At the LDA level, beta-GaSe [P63/mmc, no. 194] (+1% uniaxial strain along [11-20]) shows a calculated energy band gap of 0.7 eV. Measurements on unstrained GaSe (P63/mmc) find a band gap of 1.98 eV (295 K, optical absorption).

According to GGA-PBEsol, Mn3Sn [Fm-3m, no. 225] (remark: not the ground state) has a near-Fermi-level density of states (DOS, window half-width ≈ 0.2 eV) of 1.228 states/eV per atom, an average vF of 1.557 10⁵ m/s, a degree of spin polarisation around EF of 24.65 %, a maximum local spin moment of 2.570 Bohr magnetons, an E_MCA (positive: easy axis, negative: easy plane) of 0.000 meV atom⁻¹ and a magnetocrystalline anisotropy energy density (positive for an easy axis) of 0.000 MJ/m³. In the lab, Mn3Sn (hexagonal, AB-stacked breathing kagome, P63/mmc) shows an ordered moment of 3 μB (for Mn, neutron diffraction).

At the r²SCAN level, Pt9AuSn2 [P4/mmm, no. 123] (+1% biaxial strain in the (001) plane) (remark: doubtful) shows a ΔE vs. the undeformed cell of 1.616 meV atom⁻¹.

At the B1WC level, RaAs2O6 [P-31m] (+2.4% uniaxial strain along [1-100]) shows a calculated energy band gap of 4.8 eV.

At the vdW-DF-cx level, CuBGeS4 [I-4, no. 82] (remark: doubtful) shows a conduction-band effective mass of 0.61 m_0.

According to vdW-DF2, BaSrLi2S2F2 [P4mm, no. 99] has a C13 of 31.43 GPa, a C33 of 66.84 GPa, a C44 of 27.68 GPa, a Poisson's ratio (Voigt–Reuss–Hill average) of 0.258, a longitudinal sound speed in the polycrystalline material of 4.799 km s⁻¹ and a speed of sound (shear waves, polycrystal) of 2.742 km s⁻¹.

According to r²SCAN, BaAu4Se3 [Cmcm, no. 63] has a volume per atom of 24 Å³ per atom.

At the PET-OMAD-S (machine-learned potential) level, Ag5Cu3 [Amm2] shows a compression modulus of 124 GPa.

At the HSE level, Ti2ScN [R-3m, no. 166] (remark: without LO-TO splitting) shows an ω_max(Γ) of 554 cm^-1.

According to HSE12s, YAgCuPb [F-43m] has a near-Fermi-level density of states (DOS, window half-width ≈ 0.2 eV) of 0.268 states/eV per atom and an average vF of 9.912 10⁵ m/s.

According to PBEsol+DMFT, Ta6W5Ru [Immm, no. 71] has a largest long-lived d-shell local moment in the paramagnetic state of 0.020 Bohr magnetons, a largest unscreened (instantaneous) d-shell local moment of 1.516 Bohr magnetons and a mass enhancement factor of 1.010.

At the PET-OMat-S (machine-learned potential) level, CoCd2 [Fddd, no. 70] shows a lowest q = 0 optical phonon frequency ν_opt (minus sign if imaginary) of 41.42 cm^-1.

At the GGA-PBEsol level, SrTiF6 [R-3m, no. 166] shows a compression modulus of 63 GPa.

According to LDA, NiAu [R-3m, no. 166] has a net spin moment of 0.2 Bohr magnetons per atom.

According to r2SCAN+D4, BaSr2O3 [Immm] (Imm2 order) has a configurational energy (Immm ordering taken as zero) of 0.000 meV atom⁻¹.

According to PBEsol+DMFT, Co3Pb [Cmcm, no. 63] has a largest long-lived d-shell local moment in the paramagnetic state of 0.949 Bohr magnetons, a largest unscreened (instantaneous) d-shell local moment of 1.639 Bohr magnetons and a mass enhancement factor of 2.329.

According to RPA@PBEsol, MnCo2Ni [I-4m2, no. 119] (remark: doubtful: it includes the strain energy of another functional's geometry) has an E_form of 0.1 eV/atom.

According to HSE, BaIr2Ga5 [Immm] (+3% shear strain between [001] and [100]) has a near-Fermi-level density of states (DOS, window half-width ≈ 0.2 eV) of 0.356 states/eV per atom.

At the GAM level, Sc5Ga4 [C2/m, no. 12] shows a near-Fermi-level density of states (DOS, window half-width ≈ 0.2 eV) of 0.838 states/eV per atom.

At the r²SCAN level, Cu2ZnGeTe3Se [Amm2, no. 38] (Cm order with 42% unlike pairs) shows a volume per atom of 26 Å³ per atom.

According to GGA-PBEsol, SnGeSi4N8 [Pm, no. 6] has a conduction-band effective mass of 0.43 m_0.

According to GGA-PBEsol, Lu4Sn3GeO14 [R-3m, no. 166] has a conduction-band effective mass of 0.31 m_0.

According to r²SCAN, AuP3O8 [C2/m, no. 12] (remark: doubtful: two programs disagree under PBEsol) has a direction-averaged hole mass mh (harmonic mean) of 5.789 m_0.

At the GGA-PBEsol level, Cd2ZnTe3 [P3m1, no. 156] shows a C33 of 77.47 GPa, a C44 of 14.19 GPa, a Poisson's ratio (Voigt–Reuss–Hill average) of 0.334, a longitudinal sound speed in the polycrystalline material of 3.362 km s⁻¹, a speed of sound (shear waves, polycrystal) of 1.679 km s⁻¹ and a θD from elastic constants of 176.5 K.